{"formula": "C₁₈H₁₂N₄", "sg": "P1̄", "case": "at 1.5 GPa", "lab value": "C18H12N4 (P-1) at ambient pressure: volume 11.19 Å³/atom (295 K, diffraction)", "xc": "rVV10", "atomic volume [Å^3/atom]": 9.6}
{"formula": "Ca-Ni-Pd-Ga compound CaNi₂Pd₂Ga₆", "sg": "Amm2", "xc": "HISS", "calculated Eg [eV]": 0.00}
{"formula": "VNi2Si2", "sg": "I4/mmm", "xc": "DFT (LDA)", "remark": "doubtful: it includes the strain energy of another functional's geometry", "E_f [eV per atom]": -0.44}
{"formula": "Ga3AlP2As2", "sg": "Fmm2", "case": "+1.5% biaxial strain in the (100) plane", "xc": "GFN1-xTB (tight binding)", "atomic volume [Å^3/atom]": 23.2}
{"formula": "thallium telluride (Tl₂Te₅)", "sg": "Cmc2₁", "xc": "rev-vdW-DF2", "atomic volume [Å^3/atom]": 35.1}
{"formula": "chromium rhodium telluride (CrRh₂Te₄)", "sg": "C2/m", "xc": "WC", "average DOS within approximately ±0.2 eV of the Fermi level [states/eV per atom]": 0.661, "spin polarization near the Fermi level [%]": 0.37, "largest on-site spin moment [Bohr magnetons]": 2.652}
{"formula": "Sn7C2Si5", "sg": "R3m", "xc": "DFT-r2SCAN", "calculated density [g/cm³]": 4.940, "avg. NN distance rNN [Å]": 2.353, "a [Å]": 4.047, "lattice constant c [Å]": 70.76, "mean bond length between the C site and its 4 nearest neighbours [Å]": 2.327}
{"formula": "silver metaphosphate (AgPO₃)", "sg": "R3̄", "case": "on the lattice of AgVO3", "xc": "DFT-r2SCAN", "electron effective mass m* [m_e]": 0.26}
{"formula": "Y₃PdNiCuSi₃", "sg": "P6̄", "xc": "AM05", "calculated Eg [eV]": 0.00}
{"formula": "nickel tin antimonide (Ni₄Sn₃Sb)", "sg": "C2/m", "xc": "optPBE-vdW", "remark": "doubtful: it includes the strain energy of another functional's geometry", "E_f [eV per atom]": -0.23}
{"formula": "Ru₅Ir₂Si₂Ge₂", "sg": "P3m1", "xc": "DFT-r2SCAN", "average DOS within approximately ±0.4 eV of the Fermi level [states/eV per atom]": 0.684, "spin polarization near the Fermi level [%]": -11.26, "largest on-site spin moment [Bohr magnetons]": 1.267}
{"formula": "titanium cobalt ruthenium germanide (Ti₂CoRuGe₂)", "sg": "Pmc2₁", "xc": "PET-OMat-S (machine-learned potential)", "E_f [eV per atom]": -0.59}
{"formula": "Cd₂Hg₄S₃Se₃", "sg": "P3m1", "case": "+3.6% biaxial strain in the (0001) plane", "xc": "DFT-r2SCAN", "atomic volume [Å^3/atom]": 28.7}
{"formula": "SbN₃", "sg": "R3", "xc": "DFT-r2SCAN", "median optical transition energy [eV]": 3.877}
{"formula": "V-Ni-Rh compound V₂NiRh", "sg": "Cmcm", "case": "+3% uniaxial strain along [100], other dimensions held", "xc": "DFT-r2SCAN", "avg. NN distance rNN [Å]": 2.506, "minimum first-shell distance around V [Å]": 2.409, "longest center-to-vertex distance in the V coordination polyhedron [Å]": 2.681}
{"formula": "Ga4B3As7", "sg": "R3", "xc": "DFT-r2SCAN", "E_f [eV per atom]": -0.19}
{"formula": "AuIn3As2Se2", "sg": "P-4m2", "xc": "DFT-PBEsol", "remark": "without LO-TO splitting", "highest phonon wavenumber at q = 0 (without LO–TO splitting) [1/cm]": 216}
{"formula": "cadmium magnesium zinc sulfide (CdMg₂ZnS₄)", "sg": "P3m1", "case": "P3m1 order with 10% unlike pairs", "xc": "DFT-HSE06", "energy difference ΔE with respect to the P3m1 arrangement having 20% dissimilar-atom pairs [meV atom⁻¹]": 0.747}
{"formula": "Ca-Co-Ir-Pb compound Ca₄Co₃Ir₃Pb₂", "sg": "R3̄m", "case": "+1% biaxial strain in the (0001) plane", "xc": "TASK", "net spin moment [μB per atom]": 0.38}
{"formula": "Fe-Ir compound Fe₄Ir", "sg": "I4/m", "case": "-2.4% biaxial strain in the (100) plane", "xc": "DFT-PBEsol", "average DOS within approximately ±0.2 eV of the Fermi level [states/eV per atom]": 1.001, "spin polarization near the Fermi level [%]": 0.28, "largest on-site spin moment [Bohr magnetons]": 2.356, "average of the two in-plane principal stresses (tension taken as positive) [GPa]": -7.892}
{"formula": "Mn-Co-Cd compound Mn₂CoCd", "sg": "F4̄3m", "xc": "SevenNet-0 (machine-learned potential)", "remark": "not the ground state", "second-order elastic constant C11 [GPa]": 87.90, "second-order elastic constant C12 [GPa]": 98.06, "second-order elastic constant C44 [GPa]": 21.31}
{"formula": "PuNi3-type YNi₃", "xc": "DFT (LDA)", "remark": "doubtful: it includes the strain energy of another functional's geometry", "E_f [eV per atom]": -0.41}
{"formula": "Fe-Pt compound FePt₃", "sg": "I4/mmm", "case": "+1.5% biaxial strain in the (001) plane, other dimensions held", "lab value": "unstrained FePt3 (Cu3Au type, Pm-3m): ordered moment 3.3 μB (for Fe, atomically ordered, neutron diffraction)", "xc": "HSE12s", "average DOS within approximately ±0.2 eV of the Fermi level [states/eV per atom]": 0.538, "spin polarization near the Fermi level [%]": -49.51, "largest on-site spin moment [Bohr magnetons]": 3.929}
{"formula": "francium nickel hydride (Fr₂NiH₄)", "sg": "I4/mmm", "xc": "r²SCAN+rVV10", "remark": "doubtful", "reciprocal of the direction-averaged inverse hole effective mass [m_e]": 6.809}